DFT results

We ran hybrid DFT (HSE06) on Co substituting for Pd in Cs4PdPtC4 (space group P-3m1) (1 in 4) (remark: doubtful) and found that its net spin moment of the cell is 1 μB.

When a neutral Y vacancy in Y2ScInN4 (space group I4/mmm, #139) (32-atom host supercell) is calculated with DFT (PBE) (remark: doubtful: the moment doesn't fit the electron count, so bands are partly filled on this k-mesh), the calculated widest gap near the Fermi level is 0.406 eV and the calculated gap between filled and empty levels is 0.000 eV.

When the (100) facet of Cr3Fe4 (space group C2/m, #12) (8.3 Å thick) is calculated with DFT (PBEsol) (remark: doubtful), the mean distance to the nearest neighbour is 2.352 Å, the distance between the film's outermost nuclei is 7.706 Å and the shortest distance between two atoms is 2.313 Å.

When HfTiGa2As2 (space group C2, #5) is calculated with DFT (r2SCAN), the density of states within about 0.2 eV of the Fermi level is 0.294 states/eV per atom.

When the (001) facet of FeCo3 (space group C2/c, #15) (6.1 Å thick) is calculated with AM05 (remark: doubtful: it includes the strain energy of another functional's geometry), the surface energy is 2.77 J/m².

When the (001) facet of S (space group Pm-3m, #221) (15.2 Å thick) is calculated with DFT (PBE) (remark: doubtful: the cells may differ in a second way, such as a distortion that only some of them made, so their differences needn't come from the stated change), the density of states within about 0.2 eV of the Fermi level is 0.495 states/eV per atom.

When the (11-20) surface of Ge3C (space group P3m1) (9.0 Å film) is calculated with revPBE+D3(BJ), the work function is 4.31 eV.

We ran DFT (PBEsol) on CaYAsS (space group P4/mmm, #123) and found that its lowest optical phonon at the zone centre (negative if imaginary) is 107.3 cm⁻¹.

We ran DFT (PBE) on a sheet of Sc6Se3TeS5 (remark: doubtful: it includes the strain energy of another functional's geometry) and found that its formation energy is -1.78 eV per atom.

We ran SevenNet-l3i5 (machine-learned potential) on D022-TiGa3 (space group I4/mmm) and found that its volume is 15.9 Å³ per atom. As measured, it has a volume of 15.67 Å³/atom (diffraction).

We ran hybrid DFT (HSE06) on the (100) facet of HfTiO4 (space group C2, #5) (4.8 Å thick) and found that its calculated band gap is 5.56 eV. In the lab, HfTiO4 (orthorhombic, Pbcn) shows an optical gap of 3.42 eV (film, annealed, indirect allowed transition, XPS Hf:Ti 0.38:0.62, optical absorption).

When Ge substituting for Sb (site 1 of 2) in Ga3SbAs2 (space group P3m1) (12.5% Ge) is calculated with DFT (PBEsol), the lattice constant a is 4.090 Å, the lattice constant c is 20.18 Å, the mean distance from the doped site to its 4 nearest neighbours is 2.423 Å and the change in volume per atom is -1.040 %.

When a neutral O vacancy in cubic SrTiO3 (space group Pm-3m) (40-atom cell, from the pure elements) is calculated with r2SCAN+rVV10 (remark: doubtful: it includes the strain energy of another functional's geometry), the formation energy is 6.14 eV.

We ran BLYP on the (10-10) surface of ZrAlN2 (space group P-3m1) (10.4 Å film) and found that its work function is 3.04 eV.

When the (001) surface of CsSbO2 (space group C2/c) (7.1 Å film) is calculated with DFT (PBEsol), the mean distance to the nearest neighbour is 2.211 Å, the distance between the film's outermost nuclei is 5.401 Å and the shortest distance between two atoms is 1.897 Å.

When SnTiO4 (space group Pmmm, #47) is calculated with DFT (r2SCAN), the bulk modulus is 221 GPa.

When a two-dimensional structure of InS (space group C2/m, #12) (layer count 1) is calculated with HSE06@PBE, the ionization energy is 6.22 eV.

We ran DFT (LDA) on the (11-20) surface of Ga2AlSbAs2 (space group P3m1) (4.1 Å film) (remark: doubtful: it includes the strain energy of another functional's geometry) and found that its surface energy is 0.59 J/m².

When the (0001) surface of hexagonal diamond Si (space group P63/mmc) (9.5 Å film, hydrogen-capped) is calculated with DFT (PBEsol), the ionization energy is 4.58 eV.

We ran PET-OMat-S (machine-learned potential) on Sr2CaAsBr3 (space group P4/mmm, #123) and found that its volume is 34.0 Å³ per atom.

We ran DFT (LDA) on a sheet of VPt3Se8 (space group P-3m1) (2 layers) and found that its work function is 5.38 eV.

We ran DFT (PBEsol) on the (001) surface of Li9Bi2Sb (space group Immm) (7.0 Å film) and found that its calculated band gap is 0.48 eV.

When Mo2Se3Te (space group P3m1, #156) is calculated with hybrid DFT (HSE06), the calculated widest gap near the Fermi level is 0.775 eV and the calculated gap between filled and empty levels is 0.775 eV. When Mo2Se3Te (alloy, P63/mmc) is measured, the optical gap is 1.42 eV (1 layer, photoluminescence peak).

When AlIn3P2As2 (space group Fmm2) is calculated with PBE+D3(BJ) (remark: doubtful: it includes the strain energy of another functional's geometry), the energy of mixing from In2PAs and Al2PAs in the P-4m2 structure is 2.723 meV/atom.